Calculated properties

Task: estimate the WC result for HgPbTe2 (#166).
Answer: density of states within about 0.2 eV of the Fermi level 0.360 states/eV per atom and mean Fermi velocity 6.500 10⁵ m/s

Task: estimate the PBE+D3(BJ) result for Al2NP (P-6m2) (remark: doubtful: the cell is unstable against strain in DFT).
Answer: elastic constant C11 155.7 GPa, elastic constant C12 242.1 GPa, elastic constant C13 32.33 GPa, elastic constant C33 62.05 GPa and elastic constant C44 11.61 GPa

Task: estimate the PBE result for cubic barium zirconium oxide (#221) (+1% biaxial strain in the (110) plane).
Answer: volume 15.5 Å³/atom
In experiments on unstrained BaZrO3 (Pm-3m), the volume is 14.73 Å³/atom (diffraction).

Task: estimate the PBEsol result for VMoC2 (P4/mmm).
Answer: density of states within about 0.2 eV of the Fermi level 0.566 states/eV per atom and mean Fermi velocity 5.303 10⁵ m/s

Task: estimate the PBEsol result for S2Se2TeZn5 (#119) (+3% uniaxial strain along [001]) (remark: doubtful).
Answer: static dielectric constant 10.6

Q: What does GFN1-xTB (tight binding) give for Al2PAs (P-4m2)?
A: The shear modulus (Hill average) is 33.45 GPa, the Young's modulus (Hill average) is 86.39 GPa, the elastic constant C11 is 122.2 GPa, the elastic constant C12 is 31.48 GPa, the elastic constant C13 is 54.08 GPa and the elastic constant C33 is 97.66 GPa.

Q: What does PET-OMAD-S (machine-learned potential) give for Ge4SiSn2Zr (#8) (Cm order with 0% unlike pairs)?
A: The formation energy is 0.05 eV/atom.

Task: estimate the PET-MAD-S 1.6+D3(BJ) (machine-learned potential) result for ScSbSe2Te (P2/m).
Answer: lowest optical phonon at the zone centre (negative if imaginary) 57.67 cm⁻¹

Q: What does PBEsol give for Ba2MnVO6 (Pmm2) (+3% biaxial strain in the (001) plane, other dimensions held)?
A: The mean distance to the nearest neighbour is 2.059 Å, the shortest distance from Mn to its first shell of neighbours is 1.976 Å and the longest distance from Mn to its first shell of neighbours is 2.150 Å.

Task: estimate the PBEsol result for alpha-elemental boron (#166).
Answer: hole mass (harmonic mean over directions) 0.277 m_e
In experiments on B (β-rhombohedral, R-3m), the hole mass is 1.8 m_e.

Task: estimate the SCAN result for a sheet of InGaSSe (+1.5% biaxial strain in its plane).
Answer: electron affinity 4.62 eV

Q: What does LDA give for In2BAl2N5 (R3m)?
A: The formation energy is -0.72 eV/atom.

Task: estimate the optB88-vdW result for a 2D sheet of Se6SnTaTi (remark: doubtful).
Answer: work function 5.72 eV

Q: What does PET-OMAD-S (machine-learned potential) give for Ni2PtRuSi4 (#6) (+0.8% biaxial strain in the (001) plane)?
A: The volume is 13.2 Å³/atom.

Q: What does SCAN give for As2CoCr (#26) (remark: doubtful: it includes the strain energy of another functional's geometry)?
A: The formation energy is -0.31 eV/atom.

Q: What does PBE+D3(BJ) give for CdH2O2 (#164) (-1.6% biaxial strain in the (0001) plane)?
A: The lattice constant a is 3.496 Å, the lattice constant c is 4.646 Å, the density is 4.944 g/cm³, the mean distance to the nearest neighbour is 1.243 Å, the shortest distance from O to its first shell of neighbours is 0.975 Å and the longest distance from O to its first shell of neighbours is 0.975 Å.
Measurements on unstrained CdH2O2 (brucite type, P-3m1) find a = 3.499 Å. Measurements on unstrained CdH2O2 (trigonal, P-3m1) find a density of 4790 kg/m³ (288 K).

Task: estimate the PET-MAD-S 1.6+D3(BJ) (machine-learned potential) result for cubic rubidium hexaiodoplatinate(IV) (-1.5% biaxial strain in the (001) plane) (remark: without LO-TO splitting).
Answer: highest zone-center phonon frequency 187 cm-1

Q: What does PBEsol+D3 give for Na4Br3Cl (Pm-3m)?
A: The formation energy is -1.84 eV/atom.

Task: estimate the SevenNet-0 (machine-learned potential) result for LuSn6Y (#123) (remark: without LO-TO splitting).
Answer: highest zone-center phonon frequency 77 cm-1

Q: What does PET-OMAD-S (machine-learned potential) give for Li6S4Zn (#186)?
A: The volume is 15.8 Å³/atom.

Q: What does EAM (force field) give for Cu3NiPt2 (#8)?
A: The volume is 12.1 Å³/atom.

Task: estimate the PBE+U result for F4MnPb (#88).
Answer: lattice constant a 5.698 Å and lattice constant c 11.80 Å

Task: estimate the PBE result for MnPbS3 (#186).
Answer: net magnetic moment 0.59 μB/atom

Task: estimate the revPBE result for brannerite-type CdV2O6 (C2/m) (+3% biaxial strain in the (010) plane).
Answer: hole mass (harmonic mean over directions) 1.297 m_e

Q: What does PBE give for layered hexagonal aluminium nitride (#194) (+1.2% uniaxial strain along [0001]) (remark: without LO-TO splitting)?
A: The highest zone-center phonon frequency is 685 cm-1.
When AlN (F-43m) is measured, the highest zone-centre phonon is 646 cm⁻¹ (film, infrared spectroscopic ellipsometry).

Task: estimate the PBE result for Ta2AsP (Imm2) (+3% shear strain between [010] and [100]).
Answer: density of states within about 0.2 eV of the Fermi level 0.139 states/eV per atom, energy relative to the unstrained cell 8.759 meV/atom and shear stress 5.584 GPa

Task: estimate the PET-MAD-S 1.6 (machine-learned potential) result for HfO4Sn (#65) (remark: without LO-TO splitting).
Answer: highest zone-center phonon frequency 779 cm-1

Q: What does HSE06 give for a 2D sheet of Se8TiWZr2 (remark: doubtful: this k-mesh is coarse for a metal)?
A: The work function is 5.19 eV.

Q: What does revPBE+D3(BJ) give for GeO4Si (#65) (+1% uniaxial strain along [100])?
A: The volume is 8.8 Å³/atom.

Q: What does PBE give for AuSbSn8 (#21) (+0.75% biaxial strain in the (001) plane)?
A: The density of states within about 0.2 eV of the Fermi level is 0.494 states/eV per atom, the energy relative to the unstrained cell is 0.626 meV/atom and the mean in-plane stress, positive in tension is 0.459 GPa.

Task: estimate the PBEsol result for WMoSi4 (P2) (+4.5% uniaxial strain along [100], other dimensions held).
Answer: energy relative to the unstrained cell 32.78 meV/atom and uniaxial stress, positive in tension 16.58 GPa

Task: estimate the SevenNet-l3i5 (machine-learned potential) result for RbLiTa2O6 (R3m).
Answer: volume 13.2 Å³/atom